Simulation summary

Q: What does MACE-MPA-0 (machine-learned potential) give for CrRh₂ [Pnma]?
A: The volume per atom is 13.4 Å³/atom.

Task: estimate the rVV10 result for Ta3Zr2CN4 [P3m1].
Answer: volume per atom 11.9 Å³/atom

Q: What does BLYP give for Rb₂MnBr₄ [Fmmm] (uniaxial strain ∥ [001]: -2%)?
A: The calculated E_g is 2.08 eV.

Q: What does PBEsol give for Y₄Sb₃S [Pmm2]?
A: The volume per atom is 27.5 Å³/atom.

Q: What does HSE06 give for Y₄SnSbS₂ [P2/m]?
A: The volume per atom is 25.4 Å³/atom.

Task: estimate the r2SCAN+rVV10 result for SrFeN2 [Cmce] (+2.25% biaxial strain in the (100) plane).
Answer: DOS near E_F (about ±0.4 eV) 0.598 states/eV per atom

Q: What does PET-OMat-S (machine-learned potential) give for GeSi₆C₇ [Imm2]?
A: The volume per atom is 10.7 Å³/atom.

Q: What does PBEsol give for Mg5RhCu [P4/mmm] (on the lattice of Mg5RhAg)?
A: The bulk modulus B_0 is 51 GPa.

Task: estimate the r2SCAN-L result for LuPt2Ge2 [I4/mmm] (remark: doubtful: it includes the strain energy of another functional's geometry).
Answer: ΔE_f -0.65 eV/atom

Q: What does PBEsol give for FeCo7 [Fm-3m]?
A: The DOS near E_F (about ±0.2 eV) is 1.056 states/eV per atom, the DOS spin polarization near E_F is -67.38 % and the maximum local spin moment is 2.482 μB.

Task: estimate the SOGGA result for CoNiCu₃ [Imm2] (applied [001]–[010] shear of +5.4%).
Answer: DOS near E_F (about ±0.2 eV) 1.017 states/eV per atom, DOS spin polarization near E_F -61.56 % and maximum local spin moment 1.620 μB

Task: estimate the HSE06 result for ordered In₀.₈Al₀.₂P₀.₈As₀.₂ [R3m] (+2% equibiaxial strain in (11-20)).
Answer: calculated E_g 0.99 eV

Task: estimate the PBEsol+SOC result for americium(III) chloride (AmCl₃) [P6₃/m].
Answer: magnetic moment per atom 1.41 Bohr magnetons per atom

Task: estimate the PET-OMat-S (machine-learned potential) result for TlRbLi₂TeSe [Pm] (+1.5% equibiaxial strain in (001)).
Answer: E_strain 1.446 meV atom⁻¹ and average in-plane stress (σ_xx + σ_yy)/2 (tensile > 0) 0.506 GPa

Task: estimate the PET-OMAD-S (machine-learned potential) result for ordered Sn₀.₈Ge₀.₂Te [I4/mmm].
Answer: bulk modulus B_0 41 GPa
Experimentally, Sn0.8Ge0.2Te (alloy, Fm-3m) has a bulk modulus of 36.89 GPa (diamond-anvil synchrotron X-ray diffraction at room temperature).

Task: estimate the DSH result for CdAl2O4 [Imma] (+4.5% biaxial strain in the (001) plane, other dimensions held).
Answer: calculated E_g 4.65 eV

Q: What does HISS give for In₂PbC [P6₃/mmc]?
A: The elastic tensor component C33 is 106.9 GPa, the elastic tensor component C44 is 22.63 GPa, the Voigt-Reuss-Hill Poisson ratio ν_VRH is 0.296, the longitudinal sound speed in the polycrystalline material is 3.552 km/s, the transverse sound velocity v_t of the polycrystalline aggregate is 1.911 km/s and the elastic Debye temperature θ_D is 232.6 K.

Q: What does PET-OMAD-S (machine-learned potential) give for Sc₃Rh₂Pt [P4/mmm]?
A: The elastic tensor component C44 is 59.07 GPa, the Voigt-Reuss-Hill Poisson ratio ν_VRH is 0.371, the longitudinal sound speed in the polycrystalline material is 4.623 km/s, the transverse sound velocity v_t of the polycrystalline aggregate is 2.091 km/s and the elastic Debye temperature θ_D is 275.7 K.

Q: What does rVV10 give for C₆H₄S₄ [P2₁/c] (at 3 GPa) (remark: without LO-TO splitting)?
A: The highest phonon wavenumber at q = 0 (without LO–TO splitting) is 3162 cm^-1.

Task: estimate the vdW-DF2 result for MnPd₅Ni₆ [Pmm2].
Answer: DOS near E_F (about ±0.4 eV) 1.547 states/eV per atom, DOS spin polarization near E_F -32.75 % and maximum local spin moment 3.175 μB

Task: estimate the HSE06 result for Sc₂YS [R-3m].
Answer: DOS near E_F (about ±0.2 eV) 0.843 states/eV per atom, mean carrier speed at the Fermi energy 2.441 10⁵ m/s, VRH shear modulus G 30.42 GPa, polycrystalline Young's modulus (Hill) 78.61 GPa, elastic tensor component C11 116.5 GPa and elastic tensor component C12 31.22 GPa

Q: What does PBEsol give for MnRh₂WO₈ [Cmmm] (-1.2% equibiaxial strain in (100))?
A: The volume per atom is 10.1 Å³/atom.

Q: What does LAK give for Ti₃Ru₂In₃ [P-62m] (remark: doubtful: it includes the strain energy of another functional's geometry)?
A: The ΔE_f is -0.36 eV/atom.

Q: What does HSE06+D3(BJ) give for W2V2S5Te3 [P3m1] (on the lattice of W2Mo2S5Te3)?
A: The magnetic moment per atom is 0.17 Bohr magnetons per atom.

Q: What does LDA give for Li2MgCdBi2 [P-4m2]?
A: The VRH shear modulus G is 20.83 GPa, the polycrystalline Young's modulus (Hill) is 53.09 GPa, the elastic tensor component C11 is 69.90 GPa, the elastic tensor component C12 is 20.04 GPa, the elastic tensor component C13 is 28.18 GPa and the elastic tensor component C33 is 60.67 GPa.

Q: What does r2SCAN give for Ca₂PdAu₃In₂ [P3m1] (at 1 GPa)?
A: The volume per atom is 21.5 Å³/atom.

Q: What does SevenNet-l3i5 (machine-learned potential) give for La₆Cu₂ZnAg₃ [I4mm]?
A: The volume per atom is 26.6 Å³/atom.

Task: estimate the HSEsol result for Cr₆WSi [Pm-3].
Answer: volume per atom 11.7 Å³/atom

Q: What does PBEsol give for Ni₉Cd₃CN₂ [P-3m1]?
A: The calculated E_g is 0.00 eV.

Task: estimate the r2SCAN result for CdPbAs₂ [I-42d].
Answer: bulk modulus B_0 49 GPa

Task: estimate the LDA result for Li₂AgF₃ [P-3m1] (at 3 GPa).
Answer: calculated smallest direct gap 2.242 eV

Q: What does HSE06 give for Na₂LiAu₃C₆ [R32]?
A: The ΔE_f is 0.23 eV/atom.